Relaxed structures from a DFT study of Mo on Ti's site in BaTiO3 (R3m)

They can include metastable forms and reference structures, such as a clean host or a free molecule. Learned potentials proposed many of the starting structures, and made any amorphous part.

A periodic cell (Ba12MoO36Ti11, charge +2), relaxed in r2SCAN with forces of up to 0.18 eV/Å left:
60
Lattice="-5.6797 6.5584 -4.6628 2.8399 8.198 4.6628 5.6797 6.5584 -4.6628" pbc="T T T"
Ba 0.002 13.113 -9.319
Ba -0.005 9.823 -6.982
O -2.841 9.832 -6.898
O 2.844 9.801 -6.883
O -1.356 12.345 -6.86
O 1.363 12.34 -6.859
O 0.005 14.695 -6.861
O 1.437 17.23 -6.904
Mo 0.004 13.111 -5.788
O -2.839 6.537 -4.552
O 2.84 6.547 -4.569
O 1.394 9.043 -4.589
O 4.287 9.025 -4.573
O -1.378 9.057 -4.568
Ba -2.845 11.463 -4.638
O 0.002 11.545 -4.627
Ba 2.851 11.466 -4.641
O -1.384 13.922 -4.621
O 1.388 13.923 -4.618
O 4.222 13.961 -4.574
Ba 0.004 16.413 -4.642
O 2.832 16.355 -4.564
O 1.396 18.884 -4.56
Ti 5.687 9.864 -3.588
Ti -0.003 9.722 -3.497
Ti 2.914 14.797 -3.527
Ba -2.833 8.206 -2.32
O 0.002 8.218 -2.274
Ba 2.833 8.199 -2.321
O 1.448 10.674 -2.254
O 4.243 10.663 -2.252
Ba -0.001 13.119 -2.305
Ba 5.683 13.114 -2.321
O 4.27 15.578 -2.26
O -1.39 5.766 -2.226
O 1.393 5.775 -2.232
O -1.44 10.685 -2.248
O -2.83 13.092 -2.24
O 2.835 13.084 -2.249
O -1.388 15.588 -2.241
O 1.389 15.59 -2.243
Ti -2.84 11.483 -1.258
Ti 2.841 11.468 -1.277
Ti -0.003 16.391 -1.253
Ti 0.003 6.506 -1.231
Ti 5.681 16.414 -1.205
Ba -0.004 9.847 0.002
Ba 2.839 14.738 -0.001
O 1.385 2.482 0.105
O 0.001 4.912 0.075
O 1.46 7.399 0.094
O 2.854 9.794 0.093
O -1.394 12.314 0.116
O 1.396 12.305 0.09
O 4.287 12.314 0.086
Ti 2.762 8.241 1.138
Ti 0.024 13.099 1.06
Ti 5.658 13.09 1.062
Ba 2.844 11.472 2.333
O 1.412 9.021 2.398

A periodic cell (Ba12MoO36Ti11, atomic moments summing to 1.8 μB), relaxed in r2SCAN with forces of up to 0.21 eV/Å left:
60
Lattice="-5.6797 6.5584 -4.6628 2.8399 8.198 4.6628 5.6797 6.5584 -4.6628" pbc="T T T"
Ba 0 13.115 -9.313
Ba -0.005 9.831 -6.978
O -2.836 9.815 -6.909
O 2.84 9.799 -6.907
O -1.414 12.313 -6.92
O 1.424 12.305 -6.921
O 1.444 17.241 -6.918
Ti 2.84 8.238 -5.837
Mo 0.004 13.115 -5.786
O -2.834 6.537 -4.581
O 2.838 6.537 -4.592
Ba -0.003 6.555 -4.649
O -1.398 9.014 -4.577
O 1.419 9.002 -4.597
O 4.264 9.026 -4.615
O 0.007 11.414 -4.563
Ba -2.857 11.464 -4.635
Ba 2.86 11.47 -4.629
O 1.426 13.948 -4.594
O -1.425 13.951 -4.591
O 4.221 13.963 -4.579
Ba 0.003 16.415 -4.638
O 2.841 16.393 -4.581
O 1.404 18.875 -4.578
Ti -0.008 9.806 -3.518
Ti 5.685 9.796 -3.514
Ti 2.885 14.792 -3.502
Ba -0.002 3.279 -2.314
O 1.405 5.757 -2.251
Ba -2.828 8.203 -2.319
Ba 2.828 8.203 -2.313
O 5.678 8.264 -2.327
O 4.238 10.682 -2.258
Ba 0.003 13.119 -2.293
Ba 5.681 13.114 -2.318
O 1.401 15.586 -2.261
O 4.262 15.574 -2.27
O -1.4 5.752 -2.245
O 0.004 8.184 -2.247
O -1.435 10.667 -2.247
O 1.443 10.661 -2.246
O -2.829 13.1 -2.242
O 2.837 13.098 -2.241
O -1.394 15.584 -2.249
Ti -0.002 6.513 -1.204
Ti -2.84 11.466 -1.222
Ti 2.839 11.464 -1.223
Ti -0.003 16.409 -1.216
Ba 0.004 9.84 0.019
O 1.407 2.483 0.057
O -0.002 4.935 0.061
O 1.459 7.397 0.09
O 2.847 9.829 0.088
O -1.397 12.312 0.093
O 1.398 12.309 0.087
O 4.286 12.312 0.088
Ti -0.001 13.124 1.099
Ti 5.68 13.119 1.099
Ti 2.793 8.22 1.161
O 1.417 9.014 2.396

A periodic cell (Ba12MoO36Ti11, charge -2), relaxed in r2SCAN with forces of up to 0.33 eV/Å left:
60
Lattice="-5.6797 6.5584 -4.6628 2.8399 8.198 4.6628 5.6797 6.5584 -4.6628" pbc="T T T"
Ba 0.002 9.806 -6.961
O 1.422 12.277 -6.962
O 0.001 14.742 -6.953
O -2.844 9.804 -6.939
O 2.837 9.822 -6.942
O 1.424 17.203 -6.948
Ti -2.832 8.198 -5.81
Ti 2.843 8.189 -5.814
Mo -0.001 13.098 -5.788
Ba 2.837 21.301 -4.656
O -2.842 6.528 -4.604
Ba 0.004 6.54 -4.624
O 2.832 6.532 -4.612
O -4.265 9.004 -4.606
O -1.429 9 -4.613
O 1.42 9.014 -4.612
O 4.248 9.005 -4.622
Ba -2.851 11.462 -4.625
O 0.002 11.464 -4.611
Ba 2.857 11.459 -4.617
O -1.412 13.93 -4.602
O 1.43 13.941 -4.586
O 4.256 13.935 -4.603
Ba 0.001 16.412 -4.608
O 2.843 16.393 -4.614
O 1.41 18.84 -4.619
Ti -2.867 4.908 -3.476
Ti 2.879 4.926 -3.475
Ti -0.001 9.824 -3.463
Ti 5.689 9.805 -3.459
Ti 2.819 14.731 -3.484
Ba 0.002 3.267 -2.306
O -1.409 5.732 -2.267
O 1.406 5.732 -2.27
O 4.237 5.707 -2.321
Ba -2.819 8.182 -2.289
O 0.001 8.183 -2.283
Ba 2.822 8.189 -2.3
O -1.422 10.648 -2.288
O 1.426 10.644 -2.271
O 4.252 10.642 -2.276
O -2.831 13.098 -2.281
Ba 0.01 13.107 -2.256
O 2.844 13.095 -2.277
Ba 5.681 13.111 -2.297
O -1.424 15.56 -2.273
O 1.421 15.57 -2.272
O 4.268 15.58 -2.268
Ti 0.007 6.521 -1.147
Ti -2.847 11.456 -1.144
Ti 2.844 11.476 -1.138
O -0.001 4.911 0.043
Ba 0.007 9.815 0.043
O -1.413 12.283 0.046
O 1.423 12.28 0.049
O 4.244 12.27 0.041
O 1.421 7.366 0.054
O 2.848 9.802 0.053
Ti 2.856 8.187 1.18
O 1.409 9.011 2.394

A periodic cell (Ba12MoO36Ti11, charge -2, atomic moments summing to 1.8 μB), relaxed in r2SCAN with forces of up to 0.16 eV/Å left:
60
Lattice="-5.6797 6.5584 -4.6628 2.8399 8.198 4.6628 5.6797 6.5584 -4.6628" pbc="T T T"
Ba 0.003 13.123 -9.307
Ba 0.002 9.821 -6.957
O 1.471 12.268 -6.989
O -2.843 9.821 -6.943
O 2.847 9.825 -6.945
O 1.427 17.225 -6.947
Ti -2.832 8.215 -5.802
Ti 2.843 8.207 -5.813
Mo 0.002 13.118 -5.783
O -2.832 6.549 -4.618
O 2.837 6.544 -4.614
Ba 0.001 6.563 -4.624
O -4.259 9.03 -4.618
O -1.423 9.014 -4.607
O 1.423 9.012 -4.606
O 4.261 9.027 -4.617
O 0.002 11.426 -4.577
Ba -2.854 11.468 -4.615
Ba 2.858 11.465 -4.615
O 4.256 13.949 -4.604
O 1.467 13.966 -4.574
Ba 0.002 16.414 -4.621
O 2.842 16.406 -4.607
O 1.411 18.851 -4.619
Ti -2.857 4.927 -3.477
Ti 2.867 4.934 -3.479
Ti 0.011 9.839 -3.461
Ti 5.681 9.824 -3.459
Ti 2.84 14.757 -3.471
Ba -0.001 3.282 -2.296
O -1.403 5.747 -2.274
O 1.407 5.746 -2.276
O 4.213 5.71 -2.326
Ba -2.823 8.207 -2.302
O 0 8.196 -2.275
Ba 2.826 8.212 -2.301
O 5.678 8.253 -2.326
O -1.428 10.656 -2.274
O 1.423 10.655 -2.274
O 4.252 10.671 -2.282
O -2.843 13.113 -2.265
Ba 0.001 13.118 -2.275
O 2.843 13.119 -2.271
Ba 5.682 13.119 -2.302
O -1.42 15.583 -2.269
O 1.419 15.587 -2.272
O 4.271 15.587 -2.27
Ti 0.006 6.54 -1.142
Ti -2.838 11.47 -1.146
Ti 2.848 11.492 -1.13
O -0.001 4.934 0.041
Ba 0.004 9.834 0.039
O -1.411 12.293 0.043
O 1.428 12.295 0.043
O 4.252 12.291 0.045
O 1.42 7.384 0.056
O 4.214 7.407 0.089
O 2.837 9.836 0.062
Ti 2.848 8.203 1.191
O 1.408 9.023 2.396

A periodic cell (Ba12MoO36Ti11, charge -4), relaxed in r2SCAN with forces of up to 0.12 eV/Å left:
60
Lattice="-5.6797 6.5584 -4.6628 2.8399 8.198 4.6628 5.6797 6.5584 -4.6628" pbc="T T T"
Ba -0.001 13.126 -9.307
O -2.836 9.828 -6.95
O 2.845 9.838 -6.954
O 1.452 12.278 -6.982
O 1.423 17.216 -6.955
Ba 0.005 9.818 -6.947
Ti -2.842 8.209 -5.778
Ti 2.836 8.199 -5.797
Mo 0.002 13.115 -5.789
O -2.835 6.558 -4.626
Ba 0.006 6.551 -4.615
O 2.842 6.55 -4.614
O -4.248 9.022 -4.622
O -1.426 9.017 -4.616
O 1.437 9.012 -4.62
O 4.25 9.021 -4.625
O 0.002 11.454 -4.597
Ba 2.864 11.474 -4.609
O 4.266 13.942 -4.619
O 1.441 13.957 -4.593
O 2.837 16.41 -4.615
O 1.415 18.85 -4.619
Ti -0.005 9.863 -3.464
Ti 2.799 14.742 -3.469
Ti -2.889 4.934 -3.438
Ti 2.884 4.937 -3.444
Ti 5.69 9.814 -3.433
Ba -0.001 3.287 -2.298
O -1.405 5.746 -2.282
O 1.414 5.743 -2.279
O 4.237 5.72 -2.317
Ba -2.813 8.197 -2.282
O 0.004 8.189 -2.279
Ba 2.819 8.213 -2.289
O 5.68 8.225 -2.307
O -1.428 10.657 -2.284
O 1.43 10.657 -2.286
O 4.246 10.666 -2.286
O -2.84 13.118 -2.276
Ba 0.009 13.115 -2.262
O 2.841 13.122 -2.286
Ba 5.676 13.128 -2.293
O -1.424 15.577 -2.281
O 1.428 15.584 -2.287
O 4.272 15.595 -2.275
Ti 0.004 6.554 -1.123
Ti -2.839 11.476 -1.125
Ti 2.843 11.486 -1.115
O 0.001 4.937 0.032
Ba 2.821 4.922 0.047
O 1.415 7.377 0.045
Ba 0.01 9.829 0.05
Ba 5.671 9.86 0.049
O -1.416 12.297 0.039
O 1.438 12.287 0.02
O 4.245 12.28 0.027
O 4.234 7.397 0.077
O 2.838 9.838 0.05
Ti 2.891 8.191 1.187
O 1.405 9.027 2.4

A periodic cell (Ba12MoO36Ti11, charge -1, atomic moments summing to 2.7 μB), relaxed in r2SCAN with forces of up to 0.26 eV/Å left:
60
Lattice="-5.6797 6.5584 -4.6628 2.8399 8.198 4.6628 5.6797 6.5584 -4.6628" pbc="T T T"
Ba -0.001 13.12 -9.312
Ba -0.002 9.828 -6.974
O 1.471 12.264 -6.987
O -2.845 9.809 -6.918
O 2.845 9.81 -6.922
O 1.438 17.228 -6.932
Mo 0.002 13.115 -5.781
O -2.831 6.539 -4.596
O 2.832 6.533 -4.596
Ba -0.001 6.556 -4.636
O -4.271 9.037 -4.602
O -1.408 9.017 -4.584
O 1.417 9.011 -4.595
O 4.263 9.029 -4.605
O 0.005 11.42 -4.569
Ba 2.859 11.464 -4.626
O 1.469 13.97 -4.564
O 4.245 13.963 -4.582
O 2.846 16.397 -4.588
O 1.406 18.852 -4.609
Ti -0.003 9.811 -3.496
Ti 5.685 9.804 -3.494
Ti 2.858 14.774 -3.516
Ba -0.004 3.282 -2.312
O 4.212 5.707 -2.322
O -1.396 5.755 -2.251
O 1.396 5.756 -2.254
Ba -2.826 8.201 -2.314
O 0.003 8.192 -2.257
Ba 2.825 8.209 -2.312
O 5.675 8.258 -2.323
O -1.434 10.661 -2.263
O 1.44 10.666 -2.251
O 4.242 10.681 -2.258
Ba 0.006 13.117 -2.282
Ba 5.683 13.118 -2.314
O 1.407 15.594 -2.253
O 4.275 15.59 -2.253
O -2.834 13.097 -2.244
O 2.844 13.111 -2.25
O -1.404 15.584 -2.244
Ti 0 6.515 -1.183
Ti -2.837 11.479 -1.195
Ti 2.844 11.497 -1.179
Ti 0.001 16.406 -1.197
Ti 5.68 16.419 -1.187
Ba 2.822 4.907 0.029
Ba 0.01 9.839 0.023
Ba 5.682 9.864 0.03
O -0.004 4.94 0.053
O 1.437 7.395 0.085
O 4.216 7.409 0.102
O 2.843 9.825 0.088
O -1.401 12.293 0.055
O 1.418 12.302 0.066
O 4.266 12.297 0.07
Ti 2.829 8.207 1.148
Ti -0.033 13.137 1.14
Ti 5.714 13.138 1.14
O 1.405 9.022 2.416

A periodic cell (Ba12MoO36Ti11, charge +1, atomic moments summing to 0.9 μB), relaxed in r2SCAN with forces of up to 0.17 eV/Å left:
60
Lattice="-5.6797 6.5584 -4.6628 2.8399 8.198 4.6628 5.6797 6.5584 -4.6628" pbc="T T T"
Ba 0.002 13.115 -9.314
Ba -0.009 9.83 -6.983
O -2.842 9.806 -6.902
O 2.836 9.816 -6.894
O -1.423 12.306 -6.931
O 1.346 12.349 -6.85
O 1.446 17.239 -6.913
Ti 2.819 8.233 -5.845
Mo -0.012 13.118 -5.792
Ba 0.006 6.552 -4.653
O 2.835 6.548 -4.593
O -1.399 9.021 -4.571
O 1.403 9.03 -4.59
O 4.266 9.027 -4.606
O -0.007 11.46 -4.586
Ba 2.854 11.474 -4.624
O -1.349 13.904 -4.646
O 1.44 13.957 -4.579
O 4.232 13.97 -4.572
Ba 0.008 16.418 -4.645
O 2.846 16.39 -4.572
O -2.843 6.527 -4.548
Ti 5.688 9.81 -3.551
Ti -0.014 9.778 -3.513
Ti 2.882 14.788 -3.539
Ba 0.013 3.28 -2.316
Ba -2.83 8.208 -2.317
O -0.003 8.204 -2.26
Ba 2.826 8.201 -2.315
O 5.668 8.217 -2.28
O -1.434 10.675 -2.251
O 4.242 10.672 -2.252
O -2.816 13.097 -2.252
Ba 0.008 13.116 -2.302
Ba 5.678 13.114 -2.321
O -1.389 15.57 -2.25
O 4.276 15.589 -2.257
O -1.409 5.756 -2.233
O 1.387 5.766 -2.245
O 1.448 10.666 -2.241
O 2.846 13.091 -2.235
O 1.4 15.586 -2.241
Ti 2.856 11.474 -1.251
Ti -0.003 6.507 -1.217
Ti -2.842 11.473 -1.239
Ti 0.012 16.393 -1.241
Ba 2.824 4.902 0.018
Ba -0.005 9.84 0.007
O 1.386 2.481 0.087
O -0.007 4.923 0.072
O 1.472 7.392 0.09
O 2.866 9.79 0.098
O -1.392 12.319 0.109
O 1.404 12.302 0.091
O 4.288 12.31 0.091
O 7.081 12.323 0.08
Ti 0.038 13.093 1.07
Ti 5.688 13.119 1.085
Ti 2.746 8.252 1.183
O 1.425 9.019 2.387

A periodic cell (Ba26MoO78Ti25, charge +2), relaxed in r2SCAN with forces of up to 0.11 eV/Å left:
130
Lattice="-2.8399 11.4772 -4.6628 -8.5196 -1.6396 -9.3255 -5.6797 6.5584 9.3255" pbc="T T T"
O -9.919 4.117 -11.55
O -10.002 9.057 -11.519
Mo -11.357 9.842 -10.449
Ba -8.501 8.195 -9.3
O -11.364 8.255 -9.28
O -12.731 10.636 -9.285
O -9.989 10.631 -9.286
O -8.535 3.254 -9.222
O -9.976 5.778 -9.22
O -7.145 10.669 -9.222
O -14.185 13.102 -9.243
Ti -8.504 1.688 -8.245
Ti -11.366 6.451 -8.165
Ti -8.409 11.537 -8.158
Ba -8.509 4.921 -6.979
Ba -11.357 9.842 -6.961
Ba -5.672 9.838 -6.994
O -8.53 -0.064 -6.857
O -9.97 2.478 -6.891
O -7.097 2.463 -6.897
O -11.36 4.935 -6.93
O -5.688 4.882 -6.891
O -12.8 7.409 -6.901
O -9.921 7.403 -6.905
O -7.124 7.39 -6.893
O -8.53 9.808 -6.901
O -12.745 12.308 -6.911
O -9.966 12.301 -6.903
Ti -11.359 3.231 -5.879
Ti -5.677 3.283 -5.91
Ti -8.533 8.193 -5.923
Ti -11.347 13.115 -5.925
Ba -5.685 6.547 -4.659
Ba -14.195 11.478 -4.655
Ba -8.523 11.482 -4.65
O -5.693 1.595 -4.557
Ba -8.513 1.661 -4.633
O -9.918 4.123 -4.573
O -7.127 4.111 -4.563
O -4.238 4.11 -4.559
O -8.522 6.534 -4.565
Ba -11.357 6.562 -4.649
O -12.753 9.037 -4.567
O -9.961 9.033 -4.561
O -7.068 9.031 -4.566
O -4.257 9.019 -4.571
O -11.357 11.451 -4.561
O -15.59 13.947 -4.552
O -12.8 13.951 -4.569
O -9.915 13.951 -4.565
O -5.677 11.434 -4.549
Ti -8.518 4.923 -3.586
Ti -2.833 4.933 -3.588
Ti -11.358 9.838 -3.585
Ti -5.727 9.823 -3.581
Ti -14.158 14.743 -3.595
O -4.272 0.806 -2.261
Ba -11.358 3.298 -2.323
Ba -5.674 3.294 -2.323
Ba -14.187 8.208 -2.337
Ba -8.529 8.193 -2.321
Ba -2.84 8.179 -2.312
Ba -11.352 13.116 -2.329
Ba -5.704 13.118 -2.314
O -2.842 3.233 -2.217
O -8.518 3.253 -2.232
O -12.766 5.753 -2.226
O -9.972 5.756 -2.226
O -7.074 5.762 -2.235
O -4.283 5.758 -2.229
O -11.367 8.172 -2.225
O -5.671 8.185 -2.237
O -12.809 10.683 -2.228
O -9.905 10.675 -2.232
O -7.106 10.663 -2.236
O -4.197 10.693 -2.196
O -14.206 13.105 -2.227
O -8.515 13.088 -2.223
O -12.768 15.587 -2.23
Ti -5.685 6.562 -1.254
Ti -14.194 11.494 -1.261
Ti -2.781 1.674 -1.202
Ti -11.357 6.56 -1.245
Ti -8.53 11.472 -1.247
Ba -14.191 4.922 0.007
Ba -8.514 4.931 0
Ba -2.851 4.911 -0.001
Ba -11.352 9.841 0.001
Ba -5.699 9.829 0.026
Ba -8.544 14.766 0.007
O -4.29 2.464 0.103
O -1.42 2.461 0.101
O -11.365 4.892 0.117
O -5.675 4.895 0.102
O -12.827 7.396 0.121
O -9.922 7.397 0.101
O -7.125 7.397 0.097
O -4.23 7.416 0.103
O -8.518 9.817 0.1
O -12.761 12.309 0.102
O -9.96 12.31 0.103
O -7.041 12.32 0.103
O -11.364 14.723 0.104
Ti -5.688 3.278 1.075
Ti -8.521 8.202 1.08
Ti -11.369 13.114 1.078
Ti -5.774 13.167 1.174
Ba -11.336 6.574 2.346
Ba -5.695 6.556 2.339
Ba -8.531 11.478 2.341
O -7.131 4.111 2.431
O -4.225 4.129 2.441
O -8.522 6.531 2.436
O -9.971 9.032 2.435
O -7.073 9.042 2.43
O -5.665 11.463 2.416
O -7.069 13.934 2.388
O -9.897 13.953 2.445
O -8.506 16.353 2.443
Ti -8.516 4.92 3.408
Ti -5.675 9.848 3.41
Ti -8.57 14.795 3.461
Ba -8.498 8.213 4.664
O -7.078 5.756 4.771
O -4.279 5.757 4.761
O -5.674 8.171 4.764
O -7.119 10.678 4.764
O -8.509 13.087 4.761
Ti -5.667 6.572 5.739
O -7.135 7.39 7.111

A periodic cell (Ba26MoO78Ti25, atomic moments summing to 1.8 μB), relaxed in r2SCAN:
130
Lattice="-2.8399 11.4772 -4.6628 -8.5196 -1.6396 -9.3255 -5.6797 6.5584 9.3255" pbc="T T T"
Ba -11.359 9.841 -13.974
O -9.921 4.112 -11.561
O -9.95 9.044 -11.565
Mo -11.359 9.832 -10.463
Ba -8.507 8.179 -9.307
O -8.519 3.264 -9.238
O -9.962 5.744 -9.224
O -11.363 8.149 -9.228
O -12.779 10.678 -9.242
O -9.943 10.676 -9.243
O -7.144 10.671 -9.223
O -14.199 13.1 -9.225
Ti -8.521 1.595 -8.213
Ti -11.362 6.535 -8.215
Ti -8.492 11.496 -8.207
O -8.521 0.05 -6.972
Ba -8.518 4.91 -6.991
Ba -11.358 9.833 -6.953
Ba -5.681 9.836 -6.982
O -9.975 2.487 -6.897
O -7.068 2.491 -6.899
O -11.368 4.901 -6.896
O -5.673 4.905 -6.892
O -12.804 7.392 -6.89
O -9.916 7.39 -6.89
O -7.121 7.395 -6.891
O -8.527 9.813 -6.896
O -12.755 12.307 -6.898
O -9.966 12.306 -6.898
Ti -11.361 3.275 -5.903
Ti -5.68 3.28 -5.905
Ti -8.518 8.197 -5.903
Ti -11.358 13.119 -5.903
Ba -8.517 1.664 -4.654
Ba -11.358 6.558 -4.651
Ba -5.678 6.561 -4.653
Ba -8.521 11.476 -4.654
O -5.682 1.621 -4.564
O -9.916 4.118 -4.562
O -7.123 4.118 -4.561
O -4.235 4.121 -4.564
O -8.517 6.539 -4.562
O -12.756 9.032 -4.563
O -9.963 9.034 -4.561
O -7.076 9.036 -4.56
O -4.277 9.039 -4.553
O -11.358 11.449 -4.562
Ba -14.195 11.48 -4.643
O -5.693 11.457 -4.575
O -9.92 13.948 -4.563
O -15.597 13.956 -4.554
O -12.801 13.95 -4.565
Ti -8.519 4.931 -3.571
Ti -2.837 4.917 -3.574
Ti -11.365 9.831 -3.564
Ti -5.68 9.841 -3.568
Ti -14.196 14.753 -3.566
Ba -11.355 3.29 -2.32
Ba -5.679 3.286 -2.325
Ba -14.198 8.201 -2.314
Ba -8.52 8.196 -2.322
Ba -2.833 8.187 -2.315
Ba -11.367 13.112 -2.324
Ba -5.687 13.124 -2.329
O -4.255 0.831 -2.249
O -8.519 3.251 -2.23
O -2.85 3.251 -2.241
O -12.76 5.753 -2.232
O -9.96 5.757 -2.234
O -7.077 5.753 -2.229
O -4.282 5.755 -2.23
O -11.353 8.175 -2.24
O -5.682 8.172 -2.229
O -12.798 10.668 -2.234
O -9.913 10.673 -2.227
O -7.118 10.674 -2.224
O -4.253 10.685 -2.238
O -14.196 13.086 -2.227
O -8.522 13.09 -2.226
O -12.762 15.59 -2.226
Ti -2.829 1.641 -1.236
Ti -11.369 6.559 -1.237
Ti -5.673 6.561 -1.241
Ti -14.206 11.453 -1.226
Ti -8.525 11.473 -1.244
Ba -8.523 4.922 0.003
Ba -2.832 4.913 0.008
Ba -11.371 9.835 0.009
Ba -5.693 9.824 0.021
Ba -8.526 14.761 0.007
O -4.29 2.472 0.098
O -1.416 2.477 0.068
O -11.351 4.897 0.092
O -5.686 4.889 0.101
O -12.791 7.397 0.074
O -9.916 7.397 0.104
O -7.126 7.396 0.106
O -4.246 7.382 0.101
O -8.517 9.818 0.104
O -12.748 12.316 0.105
O -9.953 12.313 0.105
O -7.055 12.315 0.108
O -11.36 14.733 0.104
Ti -5.681 3.28 1.084
Ti -8.525 8.201 1.091
Ti -11.355 13.109 1.092
Ti -5.7 13.133 1.117
Ba -11.357 6.567 2.336
Ba -5.684 6.557 2.341
Ba -8.519 11.479 2.345
O -7.13 4.112 2.432
O -4.243 4.114 2.433
O -8.524 6.532 2.436
O -9.959 9.036 2.433
O -7.075 9.036 2.434
O -5.674 11.456 2.432
O -9.907 13.958 2.438
O -7.109 13.953 2.426
O -8.516 16.37 2.438
Ti -8.518 4.913 3.418
Ti -5.679 9.838 3.424
Ti -8.518 14.759 3.427
Ba -8.517 8.203 4.669
O -7.084 5.753 4.767
O -4.289 5.755 4.766
O -5.683 8.175 4.765
O -7.121 10.675 4.763
O -8.516 13.098 4.763
Ti -5.68 6.56 5.751
O -7.13 7.389 7.093

A periodic cell (Ba26MoO78Ti25, charge -1, atomic moments summing to 2.7 μB), relaxed in r2SCAN with forces of up to 0.12 eV/Å left:
130
Lattice="-2.8399 11.4772 -4.6628 -8.5196 -1.6396 -9.3255 -5.6797 6.5584 9.3255" pbc="T T T"
Ba -11.357 9.837 -13.957
O -9.922 4.11 -11.553
O -9.9 8.994 -11.626
Mo -11.36 9.837 -10.442
Ba -8.507 8.185 -9.306
O -8.519 3.264 -9.229
O -9.96 5.746 -9.219
O -11.362 8.15 -9.223
O -12.822 10.68 -9.227
O -9.899 10.683 -9.226
O -7.113 10.67 -9.22
O -14.203 13.102 -9.225
Ti -8.521 1.592 -8.2
Ti -11.357 6.539 -8.201
Ti -8.507 11.488 -8.204
O -8.521 0.046 -6.963
Ba -8.519 4.913 -6.983
Ba -5.679 9.835 -6.968
O -9.97 2.483 -6.888
O -7.069 2.485 -6.89
O -11.365 4.898 -6.888
O -5.677 4.899 -6.884
O -12.802 7.395 -6.886
O -9.916 7.393 -6.885
O -7.122 7.39 -6.891
Ba -11.355 9.838 -6.947
O -8.522 9.815 -6.895
O -12.757 12.305 -6.894
O -9.964 12.309 -6.885
Ti -11.36 3.268 -5.889
Ti -5.679 3.273 -5.892
Ti -8.498 8.207 -5.883
Ti -11.376 13.126 -5.879
O -5.678 1.627 -4.561
Ba -8.517 1.654 -4.639
O -9.914 4.111 -4.553
O -7.123 4.112 -4.553
O -4.235 4.119 -4.554
O -8.518 6.528 -4.557
Ba -11.353 6.557 -4.644
Ba -5.681 6.566 -4.648
O -12.756 9.03 -4.557
O -9.968 9.031 -4.558
O -7.09 9.022 -4.569
O -4.278 9.016 -4.582
O -11.358 11.444 -4.556
Ba -14.196 11.489 -4.639
Ba -8.515 11.47 -4.645
O -5.692 11.46 -4.582
O -15.598 13.936 -4.581
O -12.787 13.94 -4.567
O -9.913 13.948 -4.553
Ti -8.518 4.924 -3.558
Ti -2.835 4.914 -3.562
Ti -11.361 9.832 -3.549
Ti -5.639 9.857 -3.539
Ti -14.238 14.772 -3.529
Ba -11.355 3.279 -2.302
Ba -5.679 3.277 -2.312
Ba -14.197 8.201 -2.304
Ba -8.516 8.197 -2.325
Ba -2.834 8.196 -2.314
O -4.302 10.632 -2.303
Ba -11.37 13.116 -2.321
Ba -5.682 13.113 -2.318
O -4.243 0.837 -2.238
O -8.518 3.252 -2.227
O -2.846 3.255 -2.23
O -7.078 5.744 -2.22
O -12.756 5.751 -2.226
O -9.957 5.755 -2.23
O -4.282 5.75 -2.222
O -11.352 8.171 -2.232
O -5.687 8.158 -2.227
O -12.8 10.662 -2.228
O -9.924 10.669 -2.221
O -7.139 10.668 -2.226
O -14.192 13.075 -2.223
O -8.524 13.09 -2.222
O -12.742 15.591 -2.225
Ti -2.831 1.634 -1.226
Ti -11.367 6.551 -1.226
Ti -5.672 6.556 -1.232
Ti -14.205 11.453 -1.214
Ti -8.518 11.477 -1.23
Ba -8.526 4.909 0.017
Ba -2.831 4.913 0.018
Ba -11.372 9.834 0.013
Ba -5.693 9.827 0.018
Ba -8.524 14.756 0.017
O -4.285 2.472 0.112
O -1.412 2.475 0.081
O -11.347 4.901 0.085
O -5.682 4.889 0.112
O -12.788 7.394 0.083
O -9.915 7.393 0.113
O -7.125 7.393 0.112
O -4.246 7.384 0.107
O -8.52 9.812 0.111
O -12.753 12.314 0.11
O -9.966 12.307 0.107
O -7.086 12.305 0.102
O -11.36 14.732 0.109
Ti -5.684 3.279 1.1
Ti -8.524 8.196 1.1
Ti -11.351 13.11 1.102
Ti -5.695 13.124 1.118
Ba -11.359 6.556 2.348
O -7.118 4.114 2.444
O -4.237 4.113 2.442
O -8.519 6.536 2.441
Ba -5.681 6.555 2.351
O -9.959 9.033 2.44
O -7.074 9.035 2.443
Ba -8.522 11.481 2.351
O -5.678 11.454 2.437
O -9.912 13.946 2.43
O -7.121 13.943 2.423
O -8.517 16.372 2.437
Ti -8.525 4.918 3.435
Ti -5.678 9.838 3.434
Ti -8.518 14.762 3.438
Ba -8.518 8.2 4.683
O -7.072 5.755 4.775
O -4.282 5.756 4.773
O -5.679 8.177 4.772
O -7.12 10.672 4.771
O -8.518 13.092 4.772
Ti -5.677 6.558 5.761
O -7.121 7.391 7.1
